The beryllium interstitial in Cu$_{8}$Si (I4/mmm) was studied in r²SCAN (remark: with the framework broken), where its interstitial beryllium binding energy equals -1.67 eV. Within r²SCAN, the (30-1) facet of Bi$_{3}$InS$_{6}$ (P2$_{1}$/m) (remark: may be polar) is found to have a γ$_{surf}$ of 0.26 J m⁻². Sc$_{4}$Sb$_{3}$Te (P6$_{3}$/mmc) was studied in r²SCAN+rVV10, where its shear modulus G equals 43 GPa and its elastic modulus equals 107 GPa. MgHgS2 (P-4m2) was studied in r²SCANh, where its computed minimum vertical gap between the valence and conduction bands equals 2.10 eV, its calculated density equals 4.98 g/cm^3 and its energy relative to the most stable decomposition products equals 34 meV per atom. Y$_{2}$Ti$_{3}$O$_{9}$ (Pnma) was studied in r²SCAN, where its calculated density equals 4.71 g/cm^3, its energy relative to the most stable decomposition products equals 52 meV per atom and its cohesive energy of the solid equals 6.95 eV per atom. Within r²SCAN, the (301) facet of K$_{2}$ZnSnTe$_{4}$ (I-42m) is found to have a γ$_{surf}$ of 0.29 J m⁻². Within r²SCAN, the (0001) facet of beta-PrZnPO (remark: 4f levels left out) is found to have an E$_{vac}$ − E$_{VBM}$ of 4.77 eV. Within r²SCAN, L21 Co$_{2}$NbGa is found to have a maximum on-site magnetic moment of 1.18 μ_B, a magnetization of 0.45 T, a magnitude of the spin polarization at the Fermi level of 100 % and an energy advantage of parallel spin alignment over the best alternative arrangement of 121 meV per magnetic atom. Measurements on it find a saturation moment per atom of 0.4475 μB (10 K, magnetization). Sn$_{15}$MoTe$_{16}$ (Im-3m) was studied in r²SCAN+rVV10, where its mean atomic volume equals 31.2 A^3/atom. Within r²SCAN, Pd$_{3}$S$_{2}$ (R32) is found to have a mean atomic volume of 17.2 A^3/atom. YAuO$_{2}$ (R-3m) was studied in r²SCAN, where its calculated density equals 7.99 g/cm^3, its energy relative to the most stable decomposition products equals 56 meV per atom and its cohesive energy of the solid equals 5.73 eV per atom. The (0001) facet of calcium stannate (CaSnO$_{3}$) (R-3) was studied in r²SCAN, where its E$_{vac}$ − E$_{VBM}$ equals 4.40 eV. Experiment gives CaSnO3 (Pnma) an ionisation energy of 8.207 eV (film, 17 nm, in situ UPS). The (331) facet of Mg$_{3}$CdTe$_{4}$ (P-43m) was studied in r²SCAN+rVV10, where its γ$_{surf}$ equals 0.54 J m⁻². Within r²SCAN+rVV10, MgBeSi$_{2}$P$_{4}$ (I-4) is found to have an energy cost of the most favourable interchange of two atoms of different species of -0.25 eV. Within r²SCAN, the (170) facet of La$_{3}$Cu$_{2}$Si$_{3}$ (Cmcm) is found to have a γ$_{surf}$ of 0.98 J m⁻². Hf$_{2}$Ga$_{2}$Al (Fdd2) was studied in a learned potential, on slabs that it relaxed and DFT didn't, where its weighted surface energy ⟨γ⟩ from the Wulff construction (slabs optimised with an ML potential, not with DFT) equals 1.988 J m⁻², its relative area of the predominant {hkl} family on the equilibrium crystal shape (ECS), from MLIP-optimized slabs without DFT reoptimization equals 20 %, its equilibrium crystal shape (ECS) flatness (slabs relaxed by ML potential, not DFT) equals 1.01, its Wulff shape elongation (MLIP-relaxed slabs, no DFT relaxation) equals 1.07 and its Wulff shape sphericity (MLIP-relaxed slabs, no DFT relaxation) equals 0.98. Within r²SCAN, Sr$_{2}$Sc$_{2}$O$_{5}$ (C2/m) is found to have a calculated density of 4.32 g/cm^3, an energy relative to the most stable decomposition products of 92 meV per atom and a cohesive energy of the solid of 6.28 eV per atom. Within r²SCAN+rVV10, RbNaPdSb$_{2}$ (Cmcm) is found to have a bulk modulus of 31 GPa. Within r²SCAN, Hf$_{7}$SiO$_{16}$ (P1) is found to have a calculated density of 9.46 g/cm^3, an energy relative to the most stable decomposition products of 96 meV per atom and a cohesive energy of the solid of 7.56 eV per atom. The (120) facet of Ti$_{3}$WMo$_{2}$B$_{4}$ (Amm2) was studied in r²SCAN, where its γ$_{surf}$ equals 3.33 J m⁻². LaCdPO (P4/nmm) was studied in HSE06, where its magnetic moment equals 0.00 μB per atom. Os$_{2}$Al$_{3}$ (I4/mmm) (compare: mixture) was studied in BEEF-vdW against the same mixture relaxed again, where its BEEF-vdW energy relative to the mixture of competing phases equals 14 meV per atom. NaY$_{27}$B$_{53}$ (P-6m2) (spin-unpolarized) was studied in r²SCAN, where its mean atomic volume equals 12.3 A^3/atom. Within the study of a defect (r²SCAN, against HSE06's band edges), the nitrogen interstitial in scandium oxide (Sc$_{2}$O$_{3}$) (R-3c) is found to have a formation energy of the defect with the Fermi level at mid-gap, under growth conditions that favour it of 5.33 eV and a midgap interstitial formation energy E$_{form}$ relative to the elemental phase of 4.30 eV. Within r²SCAN, the (101) facet of FeCoSi$_{2}$ (P2$_{1}$) is found to have a γ$_{surf}$ of 2.23 J m⁻². Li$_{4}$Ni$_{3}$V$_{3}$Sb$_{2}$O$_{16}$ (Cm) was studied in r²SCAN+U, where its calculated density equals 4.98 g/cm^3 and its energy relative to the most stable decomposition products equals 44 meV per atom. Within HSE06, SrMg$_{2}$Ga$_{2}$N$_{4}$ (Cm) is found to have a minimum vertical separation between the two lowest conduction bands near the CBM (HSE06, up to 5 eV) of 1.93 eV. PrCuSb$_{2}$ (P4/nmm) was studied in r²SCAN+rVV10 (remark: 4f levels left out), where its computed band gap equals 0.00 eV. The (010) facet of SrHgAs$_{2}$O$_{7}$ (P-1) was studied in r²SCAN, where its E$_{vac}$ − E$_{CBM}$ (semilocal DFT) equals 4.89 eV and its ionisation energy I at the semilocal level equals 7.00 eV. Within HSE06, bismuth triazide (Bi(N$_{3}$)$_{3}$) (P-1) is found to have a computed minimum vertical gap between the valence and conduction bands of 3.24 eV and a computed E$_{g}$ (with SOC) of 2.64 eV. Within B3LYP, Cd11In(CN2)12 (C2/m) (remark: the magnetic order is undecided) is found to have a magnetic moment of 0.02 μB per atom. Within r²SCANh, BiZn$_{8}$Ta$_{7}$O$_{28}$ (Cm) is found to have a computed band gap of 2.84 eV.